Calculated properties

compound & space group & system & functional & remark & result & experimental value \\
\hline
(113) Li$_{2}$BaMg$_{10}$ surface & Fmmm & - & r2SCAN & - & surface energy σ 0.7 J/m^2 & - \\
Y5AuTe4 & #87 & temperature: 300, mass of: Au, mass: 127.6 & Boltzmann equation in r2SCAN, with Au's mass set to 127.6 & - & average phonon linewidth-to-frequency ratio at room temperature from the r2SCAN Boltzmann transport equation with the mass of one element modified 0.93 %; share of κ$_{lat}$ due to interband phonon tunnelling at room temperature (r2SCAN, Boltzmann equation, mass substitution on one element) 2.57 %; relative weight of four-phonon processes in the scattering of heat-conducting phonons at room temperature after changing the mass of one atomic species (r2SCAN Boltzmann transport) 11.9 %; κ-weighted median phonon MFP at room temperature with mass substitution on one element (Boltzmann transport, r2SCAN meta-GGA) 26.6 nm & - \\
(221) CsCl-type lead(II) selenide surface & - & - & r2SCAN+rVV10 & - & ionization energy 4.8 eV & - \\
BaCu$_{2}$GeS$_{4}$ & P3$_{1}$21 & - & r2SCAN+rVV10 & - & ΔH$_{f}$ -1.0 eV atom⁻¹ & - \\
ordered In$_{0.4}$Ga$_{0.6}$ & R$\bar{3}$m & - & r2SCAN & - & magnetization M 0.0 Bohr magnetons per atom & - \\
CdGa$_{4}$Bi$_{4}$S & R3m & - & r2SCAN+rVV10 & - & ρ$_{calc}$ 6.91 g cm⁻³; cohesive energy 2.79 eV atom⁻¹; density of states at the Fermi level 0.02 per eV per atom & - \\
(10$\bar{1}$2) Sc$_{4}$InN$_{3}$ surface & P6$_{3}$/mmc & - & r2SCAN & - & vacuum work function 3.1 eV & - \\
(100) CaMg$_{4}$Ir surface & Pmma & - & PBEsol & - & surface energy σ 0.8 J/m^2 & - \\
α-manganese(II) molybdate & - & gap: HSE06, wavelength: 365, period: 100, width: 30, height: 150 & r2SCAN+U with the gap of HSE06, with independent particles & - & film RI at 365 nm 2.37; k$_{film}$(365 nm) 0.00 & - \\
V$_{6}$SiC$_{3}$ & P2$_{1}$/m & - & r2SCAN & - & magnetization M 0.0 Bohr magnetons per atom & - \\
LiPrAsH & P4/nmm & - & r2SCAN with the gap of HSE06, with independent particles & - & k$_{film}$(365 nm) 1.80; film RI at 365 nm 2.89 & - \\
α-cadmium indium selenide & - & - & ensemble Monte Carlo (on r2SCAN's valleys corrected by HSE06) & - & (v$_{peak}$ − v$_{d}$(2E_peak))/v$_{peak}$ for electrons 27 %; maximum of the electron velocity–field curve 1.45 10⁷ cm/s; field E at which electron v$_{d}$ reaches 90% of v$_{max}$ 24 kV/cm; MC-simulated electron mobility μ$_{n}$ along the applied field 570 cm² V⁻¹ s⁻¹; field strength at which the electron drift velocity v$_{d}$ peaks 31 kV/cm; average carrier energy for electrons under a 100 kV/cm applied field 0.875 eV & - \\
CaZnOSe & P6$_{3}$mc & - & TASK & - & calculated energy gap 3.9 eV & - \\
Hg$_{2}$GeSiP$_{4}$ & I$\bar{4}$ & - & Boltzmann equation in r2SCAN & - & off-diagonal fraction κ$_{OD}$/κ$_{L}$ at room temperature (BTE, r2SCAN) 2.31 %; ratio of largest to smallest principal lattice thermal conductivity at room temperature from the phonon Boltzmann equation at the r²SCAN level 1.14; smallest principal value of the lattice thermal conductivity tensor at room temperature from the Boltzmann transport equation with r²SCAN 2.31 W/m·K; average phonon linewidth-to-frequency ratio at room temperature from the Boltzmann transport equation with r2SCAN 1.23 %; κ$_{l}$,avg (300 K, phonon BTE, r2SCAN) 2.53 W/m·K & - \\
CsTe$_{4}$ & P2$_{1}$/c & - & HSEsol & - & magnetization M 0.0 Bohr magnetons per atom & - \\
Sc$_{4}$PtAl & F$\bar{4}$3m & compare: mixture & PBEsol & - & V$_{PBEsol}$ 20.68 Å³/atom; energy of formation ΔE$_{f}$ (GGA-PBEsol) -0.646 eV atom⁻¹; highest PBEsol on-site magnetic moment 0.00 Bohr magnetons & - \\
BaSn(PO4)2 & C2/m & - & r2SCAN+rVV10 & - & modulus of elasticity in shear 43 GPa; modulus of elasticity 107 GPa & - \\
Cd$_{3}$BeTe$_{4}$ & I$\bar{4}$2m & - & r2SCAN+rVV10 & - & volume per atom 31 Å³/atom & - \\
MgZn3Te4 & I-42m & temperature: 900, bands: hse06, doping: 19 & Boltzmann transport at a constant relaxation time (r2SCAN's bands fitted to HSE06's, with spin-orbit coupling) & - & thermoelectric power from the band structure alone for 10¹⁹ electrons/cm³ at 900 K -234 μV K⁻¹; electron conductivity effective mass at 900 K and a carrier concentration of 10¹⁹ cm⁻³ 0.19 m₀; n-type complexity factor N$_{v}$*K* at 900 K and n = 10¹⁹ cm⁻³ 1.1; doping-optimized n-type power factor at 900 K for a 10 fs scattering time 29.9 μW/(cm K²); maximum n-type power factor along the best axis at 900 K (τ = 10 fs) 34.9 μW/(cm K²); n-type power factor anisotropy at 900 K (best-axis peak over worst-axis value at the same doping) 1.7 & - \\
Ag3Au5 & Cmmm & - & r2SCAN & - & ΔH$_{f}$ -0.1 eV atom⁻¹ & - \\
Na$_{2}$Mg$_{3}$F$_{8}$ & C2/m & - & the Bethe-Salpeter equation for an X-ray absorption spectrum (on r2SCAN's bands) & at one of F's 3 sites & σ$_{abs}$ at the first F K-edge XAS peak (BSE) 1.36 Mb & - \\
CaSc$_{2}$Se$_{4}$ & Fd$\bar{3}$m & - & DD-r2SCANH with spin-orbit coupling & - & DD-r2SCANH minimum direct gap minus fundamental gap 0.00 eV & - \\
(101) scheelite-type silver pertechnetate surface & - & - & r2SCAN+rVV10 & - & surface energy σ 0.5 J/m^2 & - \\
La$_{2}$GeAs & Cmcm & - & r2SCAN & - & modulus of elasticity in shear 38 GPa; modulus of elasticity 95 GPa & - \\
(10$\bar{1}$0) Sr$_{3}$MgSi$_{8}$ surface & R32 & - & r2SCAN & - & surface energy σ 0.7 J/m^2 & - \\
TaAl$_{5}$ & P6$_{3}$22 & - & r2SCAN & - & spectral bandwidth of optical hyperbolicity 0.00 eV; C* (CIE L*C*h) 2; CIE 1976 lightness (L*) 80; a* (redness/greenness) -1; color coordinate b* -2; lowest plasma energy ħω_p over all polarisations 3.73 eV & - \\
(11$\bar{2}$0) HgZnSeS surface & R3m & - & r2SCAN & - & ionization energy 5.5 eV & - \\
RbFeTi$_{3}$O$_{8}$ & Cm & - & r2SCAN+U & - & incompressibility 144 GPa & - \\
LaAsTe & Pnma & (210) surface & r2SCAN+rVV10 & - & surface energy σ 0.8 J/m^2 & - \\
TbCu2In & Fm-3m & - & r2SCAN & - & volume per atom 18 Å³/atom & volume = 18.10 Å³/atom (diffraction) \\
Fe2Co2Al7 & I4/mmm & - & r2SCAN & - & ρ$_{calc}$ 5.12 g cm⁻³; signed distance to the hull of all other phases (positive above) 11 meV atom⁻¹; cohesive energy 4.34 eV atom⁻¹; density of states at the Fermi level 0.19 per eV per atom & - \\
CaSnSiO$_{5}$ & C2/c & - & Boltzmann equation in the hybrid HSE06 & - & mean relative phonon linewidth at room temperature (HSE06) 9.7 % & - \\